Q: What does r²SCAN+U give for VMnLiO4 (Cmcm)?
A: The volume per atom is 11 A^3/atom.
When it is measured, the volume is 11.45 Å³/atom (297 K, diffraction).

Task: estimate the DFT-r2SCAN result for KY3F10 (Fm-3m).
Answer: volume per atom 14 A^3/atom
Measurements on KY3F10 (Fm-3m) find a volume of 13.77 Å³/atom (293 K, diffraction).

Task: estimate the DFT-r2SCAN result for Zn3Ag2F8 (C2/m).
Answer: volume per atom 14 A^3/atom

Task: estimate the r²SCAN+rVV10 result for digallium triselenide (Ga2Se3) (I4_1md).
Answer: volume per atom 27 A^3/atom
In experiments on Ga2Se3 (Cc), the volume is 24.56 Å³/atom (diffraction).

Q: What does DFT-r2SCAN give for CuK2Cs4Si2O8 (P4_2/mnm)?
A: The volume per atom is 20 A^3/atom.
When CuK2Cs4Si2O8 (P42/mnm) is measured, the volume is 19.41 Å³/atom (diffraction).

Q: What does DFT-r2SCAN give for VCdO3Cl (Pnma)?
A: The volume per atom is 16 A^3/atom.

Task: estimate the r²SCAN+U result for Ti3Mn2O8 (C2/m).
Answer: volume per atom 11 A^3/atom

Task: estimate the DFT-r2SCAN result for V5S4 (I4/m).
Answer: volume per atom 15 A^3/atom
In experiments on it, the volume is 14.47 Å³/atom (diffraction).

Q: What does r²SCAN+U give for In2FeBiO6 (R3)?
A: The volume per atom is 13 A^3/atom.

Task: estimate the r²SCAN+rVV10 result for CsSmMnSe3 (Cmcm).
Answer: volume per atom 31 A^3/atom
In experiments on it, the volume is 31.32 Å³/atom (153 K, diffraction).

Task: estimate the DFT-r2SCAN result for Ba5Ta2O9Cl2 (P63/mmc).
Answer: volume per atom 21 A^3/atom
When it is measured, the volume is 21.32 Å³/atom (150 K, diffraction).

Q: What does DFT-r2SCAN give for cubic cobalt diselenide (Pa-3)?
A: The volume per atom is 17 A^3/atom.
When CoSe2 (Pa-3) is measured, the volume is 16.76 Å³/atom (diffraction).

Task: estimate the r²SCAN+U result for RbCrS2O8 (P-3).
Answer: volume per atom 14 A^3/atom

Q: What does r²SCAN+U give for Au3FeO6 (C2/m)?
A: The volume per atom is 13 A^3/atom.

Task: estimate the DFT-r2SCAN result for Be2Rb2Si2O7 (Pnn2).
Answer: volume per atom 15 A^3/atom

Task: estimate the DFT-r2SCAN result for Os2Ba6ON6 (R-3).
Answer: volume per atom 22 A^3/atom